[PBE] (010) orthorhombic Fe5Co surface (space group Cmmm, orthorhombic), thickness t = 8.0 Å: computed band gap = 0.0 eV
[PBEsol] tetragonal LaNi2P2 (space group I4/mmm, tetragonal), neutral Ni vacancy, 25-atom host supercell, chemical potentials taken from the elemental phases (remark: doubtful: it includes the strain energy of another functional's geometry): formation energy = 1.1 eV
[r2SCAN] (111) cubic Rh surface (space group Fm-3m, cubic), thickness t = 10.9 Å: average nearest-neighbour interatomic distance = 2.661 Å, film thickness (nucleus to nucleus) = 8.697 Å, shortest interatomic distance = 2.654 Å
[PBE] (11-20) α-GeTe surface, thickness t = 12.7 Å: surface formation energy = 0.2 J m⁻²
[PBE] CuAu-ordered GaAlN2 (space group P-4m2, tetragonal), neutral Ga vacancy, 32-atom host supercell, chemical potentials taken from the elemental phases: formation energy = 7.0 eV
[PBE] CsCl-type LaHg (space group Pm-3m): length of lattice vector a = 3.914 Å; vs experimental value: a = 3.845 Å (CsCl type, 298 K)
[PBEsol+D3(BJ)] (11-20) rhombohedral Na2Li2TeSe surface (space group R3m, rhombohedral), thickness t = 7.1 Å (remark: doubtful: it includes the strain energy of another functional's geometry): surface formation energy = 0.5 J m⁻²
[LDA] rock-salt ZrN (space group Fm-3m), (110) surface, 4.8 Å film: near-Fermi-level density of states (DOS, window half-width ≈ 0.2 eV) = 0.593 states/eV per atom
[PBEsol] WMoAl10 (space group P312), In substituting for Al (site 4 of 5), 1 in 40: length of lattice vector a = 4.897 Å, c lattice constant = 8.846 Å, mean dopant-site bond length (CN = 12) = 2.845 Å, change in cell volume per atom = 1.047 %
[PBEsol] rhombohedral Ti2Pt2GeSi (space group R3m, rhombohedral), neutral Ge vacancy, supercell of 24 atoms: average nearest-neighbor outward relaxation at the defect site = 0.030 Å, maximum host-atom displacement Δr_max = 0.061 Å
[HSE06] rhombohedral GeSb2Se4 (space group R3m, rhombohedral), 2D form, layer number N = 1 (remark: doubtful): ionization energy = 5.8 eV
[WC] Mg2SnGe5O8 (space group Pm) (remark: doubtful: the cell and its end members may not have kept one structure): ΔE_mix vs. P21/m MgSn3O4 and P21/m MgGe3O4 = 1.089 meV/atom
[PBE+D3(BJ)] (010) orthorhombic Ba2Sn surface (space group Pnma, orthorhombic), thickness t = 8.3 Å (remark: doubtful: it includes the strain energy of another functional's geometry): surface formation energy = 0.6 J m⁻²
[PBEsol] (100) orthorhombic MnZnF2Cl2 surface (space group Cmmm, orthorhombic), thickness t = 13.6 Å: surface formation energy = 0.2 J m⁻²
[PBE] CsCl-type CsI (space group Pm-3m), (110) surface, 9.9 Å film: average nearest-neighbour interatomic distance = 4.000 Å, film thickness (nucleus to nucleus) = 6.570 Å, shortest interatomic distance = 3.970 Å
[HSEsol] tetragonal Y5Sc3In4N12 (space group I-4m2, tetragonal): computed band gap = 1.4 eV
[r2SCAN] orthorhombic ZnZr2 (space group Fmmm, orthorhombic): near-Fermi-level density of states (DOS, window half-width ≈ 0.4 eV) = 0.837 states/eV per atom
[PET-OMat-S (machine-learned potential)] (100) orthorhombic Ga5As4Sb surface (space group Imm2, orthorhombic), thickness t = 6.1 Å: surface formation energy = 0.5 J m⁻²
[r2SCAN] (100) orthorhombic GeZrO4 surface (space group Cmmm, orthorhombic), thickness t = 13.2 Å (remark: doubtful: it includes the strain energy of another functional's geometry): surface formation energy = 1.0 J m⁻²
[PBE] tetragonal Hf2ZrSiO8 (space group I-4, tetragonal) (remark: doubtful: it includes the strain energy of another functional's geometry): ΔE_mix vs. I41/a HfSiO4 and I41/a HfZrO4 = -6.267 meV/atom
[LDA] rhombohedral BiSbS3 (space group R3m, rhombohedral): atomic volume = 24 Å3/atom
[HSE03] (010) monoclinic Sc2TiSiO7 surface (space group Cm, monoclinic), thickness t = 4.3 Å: computed smallest valence-to-conduction band gap at the same k-point = 4.828 eV
[LAK] (100) orthorhombic Ga2AlAsSb2 surface (space group Imm2, orthorhombic), thickness t = 8.5 Å: electron affinity χ = 4.0 eV
[PBE] (10-10) rhombohedral MgZnO2 surface (space group R-3m, rhombohedral), thickness t = 3.5 Å: surface formation energy = 1.4 J m⁻²
[PBE] hexagonal Mg6Se2STe3 (space group P-62m, hexagonal) (remark: doubtful): orientationally averaged effective hole mass (harmonic average) = 0.327 m0
[revPBE] TlI (space group Fm-3m), (001) surface, 3.6 Å film: ionization energy = 5.3 eV; vs experimental value: TlI (Cmcm): ionisation energy 5.6 eV (p-type)
[HSE06] (110) cubic CdO surface (space group F-43m, cubic), thickness t = 5.4 Å: electron affinity χ = 4.4 eV
[PBE] (110) tetragonal Zr2PtZn surface (space group P4mm, tetragonal), thickness t = 9.5 Å: E_vac − EF = 4.1 eV
[RPBE] (10-10) 2H-InAs surface, thickness t = 14.9 Å (remark: doubtful: it includes the strain energy of another functional's geometry): surface formation energy = 0.3 J m⁻²; vs experimental value: InAs (F-43m): surface energy 0.43 J/m² (single crystal, (110) face, indentation)
[LDA] rhombohedral ScCl3 (space group R-3, rhombohedral), 2D form, layer count 4: average electron effective mass = 1.75 m0
[PBEsol] NiAs-type NiTe (space group P63/mmc, hexagonal): near-Fermi-level density of states (DOS, window half-width ≈ 0.2 eV) = 0.619 states/eV per atom
[MACE-MPA-0 (machine-learned potential)] M'-type DyTaO4 (remark: not the ground state): atomic volume = 13 Å3/atom; vs experimental value: volume 12.36 Å³/atom (diffraction)